Simulation summary

Task: estimate the MACE-MPA-0 (machine-learned potential) result for Mn$_{2}$Fe$_{2}$PdNi$_{3}$ (Pmmm) (uniaxial [010] strain of +0.75%).
Answer: E$_{strained}$ − E$_{unstrained}$ 0.243 meV per atom and tension-positive uniaxial stress 0.846 GPa

Q: What does PBE+D3(BJ) give for InGaSeTe (P3m1)?
A: The unit-cell edge length a is 4.049 Å, the unit-cell parameter c is 16.71 Å, the density ρ is 5.474 g/cm3, the average nearest-neighbor distance is 2.642 Å, the minimum first-shell coordination distance d$_{min}$ of Te is 2.676 Å and the longest center-to-vertex distance in the Te coordination polyhedron is 2.804 Å.

Task: estimate the PBEsol result for GaNbC$_{2}$ (P6$_{3}$mc) ((11$\bar{2}$0) plane strained biaxially by +1.5%).
Answer: volume per atom 13.5 A^3/atom

Task: estimate the GW (G₀W₀@PBE) result for ordered AlP$_{0.5}$As$_{0.5}$ (R3m).
Answer: theoretical minimum direct energy gap 2.989 eV

Task: estimate the PBE+D3(BJ) result for ordered GaSe$_{0.5}$S$_{0.5}$ (P$\bar{6}$m2).
Answer: average nearest-neighbor distance 2.417 Å, unit-cell edge length a 3.696 Å and mean bond length between the Ga site and its 4 nearest neighbours 2.429 Å

Q: What does PBEsol give for a sheet of GaS (remark: without LO-TO splitting)?
A: The highest phonon wavenumber at q = 0 (without LO–TO splitting) is 360 1/cm.

Task: estimate the MACE-MPA-0 (machine-learned potential) result for AlBC (P$\bar{6}$m2).
Answer: formation energy from the elements 0.20 eV per atom

Q: What does PBE give for TaNb2BiO10 (P-4) (remark: doubtful: it includes the strain energy of another functional's geometry)?
A: The formation energy from the elements is -2.11 eV per atom.

Task: estimate the LDA+U result for Pb$_{2}$FeBiO$_{6}$ (Fm$\bar{3}$m) (remark: not the ground state).
Answer: net spin moment 0.34 μB/atom

Q: What does AM05 give for Zr$_{4}$In$_{2}$BO (P$\bar{3}$m1) (remark: doubtful: it includes the strain energy of another functional's geometry)?
A: The formation energy from the elements is -0.97 eV per atom.

Q: What does PBE+U give for Sr$_{2}$CaMn$_{3}$O$_{9}$ (Fmm2)?
A: The net spin moment is 0.62 μB/atom.

Q: What does PET-OMAD-S (machine-learned potential) give for α-zinc phosphide (P4$_{2}$/nmc) ((001) plane strained biaxially by +0.8%)?
A: The volume per atom is 18.0 A^3/atom.
Experiment gives unstrained Zn3P2 (P42/nmc) a volume of 18.59 Å³/atom (diffraction).